Computed values

r2SCAN meta-GGA predicts that Zr3Pb2C2 (R-3m) has a volume of 19.1 Å³ per atom. r2SCAN meta-GGA predicts that Sc3LiS4 (R-3m, #166) has a volume of 17.8 Å³ per atom. r2SCAN meta-GGA predicts that BiRb3S3 (P213, #198) has a volume of 34.6 Å³ per atom. vdW-DF-cx gives RbSi3BP4 (P21/m) a volume of 22.2 Å³ per atom. r2SCAN+U predicts that FeTlO3 (Pnma, #62) has a volume of 11.4 Å³ per atom. Experimentally, it has a volume of 11.28 Å³/atom (diffraction). DFT (PBEsol) gives Nb2Ag2Hg7Pb5S4 (P3m1) a volume of 22.6 Å³ per atom. r2SCAN0 gives CuCa15O16 (C2/m, #12) a volume of 13.4 Å³ per atom. r2SCAN+rVV10 predicts that ScMg2Te4 (R-3m, #166) has a volume of 29.6 Å³ per atom. r2SCAN meta-GGA gives Ta5Ag (C2/m) a volume of 17.9 Å³ per atom. r2SCAN meta-GGA gives KB4CN3 (P-6m2, #187) a volume of 13.4 Å³ per atom. DFT (PBEsol) gives Sc4Ta3C7 (R-3m) a volume of 11.6 Å³ per atom. r2SCAN meta-GGA predicts that B6O3N4 (P63/m, #176) has a volume of 9.5 Å³ per atom. r2SCAN meta-GGA gives GaNi2Si (P-6m2, #187) a volume of 13.2 Å³ per atom. r2SCAN meta-GGA gives LiAc2AgO4 (P4/mmm) a volume of 16.1 Å³ per atom. r2SCAN meta-GGA gives Zr3Hf4PbO16 (P1, #1) a volume of 11.4 Å³ per atom. r2SCAN meta-GGA gives Ir2Cr (Immm, #71) a volume of 13.8 Å³ per atom.